Simulation summary

According to PET-OMat-S (machine-learned potential), cubic TaIr (Pm-3m, cubic) (remark: without LO-TO splitting) has a maximum zone-center phonon frequency (no LO-TO splitting) of 77 cm^-1.
At the PET-OMat-S+D3(BJ) (machine-learned potential) level, monoclinic C8H18N2O4 (C2/m, monoclinic) (external pressure of 4 GPa) (remark: without LO-TO splitting) shows a maximum zone-center phonon frequency (no LO-TO splitting) of 3107 cm^-1.
According to DFT (PBEsol), Ag2ZnSi2 (C2/m) (remark: without LO-TO splitting) has a maximum zone-center phonon frequency (no LO-TO splitting) of 437 cm^-1.
According to rev-vdW-DF2, β-InSe (P63/mmc, hexagonal) (+2% equibiaxial strain in (0001), other strain components zero) (remark: without LO-TO splitting) has a maximum zone-center phonon frequency (no LO-TO splitting) of 210 cm^-1. In the lab, unstrained InSe (P63/mmc) shows a highest zone-centre phonon of 227 cm⁻¹ (micro-Raman at room temperature).
At the DFT (PBEsol) level, monoclinic Mg2Ta2O7 (C2/m, monoclinic) (remark: doubtful; without LO-TO splitting) shows a maximum zone-center phonon frequency (no LO-TO splitting) of 948 cm^-1.
According to MACE-MPA-0 (machine-learned potential), Sr2MgHg3 (Cm) (remark: without LO-TO splitting) has a maximum zone-center phonon frequency (no LO-TO splitting) of 197 cm^-1.
According to DFT (PBEsol), trigonal MgMoF6 (P-31c, trigonal) (remark: without LO-TO splitting) has a maximum zone-center phonon frequency (no LO-TO splitting) of 659 cm^-1.
According to MACE-MPA-0 (machine-learned potential), Mg4Ta2O9 (P-3) (remark: doubtful; without LO-TO splitting) has a maximum zone-center phonon frequency (no LO-TO splitting) of 893 cm^-1. In experiments on Mg4Ta2O9 (P-3c1), the highest zone-centre phonon is 823 cm⁻¹ (powder, 84 K, Raman scattering).
At the EAM (force field) level, rhombohedral CuAg3Al3 (R3m, rhombohedral) (remark: without LO-TO splitting) shows a maximum zone-center phonon frequency (no LO-TO splitting) of 280 cm^-1.
According to r2SCAN meta-GGA, orthorhombic Ni3Co2 (Cmmm, orthorhombic) (remark: without LO-TO splitting) has a maximum zone-center phonon frequency (no LO-TO splitting) of 337 cm^-1.
According to PET-OMAD-S (machine-learned potential), RbKHgSb (P-3m1) (remark: without LO-TO splitting) has a maximum zone-center phonon frequency (no LO-TO splitting) of 121 cm^-1.
According to SevenNet-0 (machine-learned potential), Na2LaYSe4 (P2/m) (remark: without LO-TO splitting) has a maximum zone-center phonon frequency (no LO-TO splitting) of 178 cm^-1.
At the DFT (PBEsol) level, RbKCdO2 (I4mm) (remark: without LO-TO splitting) shows a maximum zone-center phonon frequency (no LO-TO splitting) of 630 cm^-1.
According to DFT (PBEsol), TlAlPo2 (I4/mcm) (remark: without LO-TO splitting) has a maximum zone-center phonon frequency (no LO-TO splitting) of 293 cm^-1.
At the DFT (PBEsol) level, trigonal SrMg2Te3 (P-3m1, trigonal) (remark: without LO-TO splitting) shows a maximum zone-center phonon frequency (no LO-TO splitting) of 256 cm^-1.
At the EAM (force field) level, tetragonal Ag8Co (I4/mmm, tetragonal) (remark: not the ground state; without LO-TO splitting) shows a maximum zone-center phonon frequency (no LO-TO splitting) of 168 cm^-1.
According to r2SCAN meta-GGA, orthorhombic Ga2BN3 (Imm2, orthorhombic) (external pressure of 5 GPa) (remark: without LO-TO splitting) has a maximum zone-center phonon frequency (no LO-TO splitting) of 926 cm^-1.
According to r2SCAN meta-GGA, tetragonal SrLaAlO4 (I4mm, tetragonal) (remark: without LO-TO splitting) has a maximum zone-center phonon frequency (no LO-TO splitting) of 660 cm^-1.
According to PET-OMat-S (machine-learned potential), tetragonal CoPt3 (P4/mmm, tetragonal) (remark: without LO-TO splitting) has a maximum zone-center phonon frequency (no LO-TO splitting) of 232 cm^-1.
At the r2SCAN meta-GGA level, cubic Laves phase HfW2 (remark: without LO-TO splitting) shows a maximum zone-center phonon frequency (no LO-TO splitting) of 267 cm^-1.
At the EAM (force field) level, tetragonal Au5Cu3 (P4/mmm, tetragonal) (remark: without LO-TO splitting) shows a maximum zone-center phonon frequency (no LO-TO splitting) of 189 cm^-1.
At the PET-OMat-S (machine-learned potential) level, Fe7Co (Pmmm) (remark: without LO-TO splitting) shows a maximum zone-center phonon frequency (no LO-TO splitting) of 308 cm^-1.
According to HSE06 hybrid DFT, monoclinic V2TaC2 (C2/c, monoclinic) (remark: without LO-TO splitting) has a maximum zone-center phonon frequency (no LO-TO splitting) of 761 cm^-1.
According to PET-OMAD-S (machine-learned potential), tetragonal Cu2RhAl3 (P4/mmm, tetragonal) (remark: without LO-TO splitting) has a maximum zone-center phonon frequency (no LO-TO splitting) of 354 cm^-1.
At the DFT (PBEsol) level, NaAlAsH (P63mc) (remark: without LO-TO splitting) shows a maximum zone-center phonon frequency (no LO-TO splitting) of 1607 cm^-1.
At the PET-OMAD-S (machine-learned potential) level, cubic Zr6PtSn (Pm-3, cubic) (remark: without LO-TO splitting) shows a maximum zone-center phonon frequency (no LO-TO splitting) of 225 cm^-1.
According to SevenNet-0+D3(BJ) (machine-learned potential), cubic Ca2AlTaO6 (Fm-3m, cubic) (remark: without LO-TO splitting) has a maximum zone-center phonon frequency (no LO-TO splitting) of 942 cm^-1.
At the r2SCAN meta-GGA level, Al8Te3Se (Amm2) (remark: doubtful: it relaxed to a cell whose proportions differ from the given one's by over 8%; without LO-TO splitting) shows a maximum zone-center phonon frequency (no LO-TO splitting) of 423 cm^-1.
According to PET-MAD-S 1.6+D3(BJ) (machine-learned potential), triclinic C4H5BrN2O (P-1, triclinic) (external pressure of 3 GPa) (remark: without LO-TO splitting) has a maximum zone-center phonon frequency (no LO-TO splitting) of 3620 cm^-1.
According to SevenNet-l3i5 (machine-learned potential), orthorhombic VFeCoNi (Pmmm, orthorhombic) (remark: without LO-TO splitting) has a maximum zone-center phonon frequency (no LO-TO splitting) of 272 cm^-1.
At the MACE-MPA-0+D3(BJ) (machine-learned potential) level, triclinic C3S8 (P-1, triclinic) (remark: without LO-TO splitting) shows a maximum zone-center phonon frequency (no LO-TO splitting) of 1392 cm^-1.
At the AM05 level, SrPtBr6 (R-3) (remark: without LO-TO splitting) shows a maximum zone-center phonon frequency (no LO-TO splitting) of 228 cm^-1.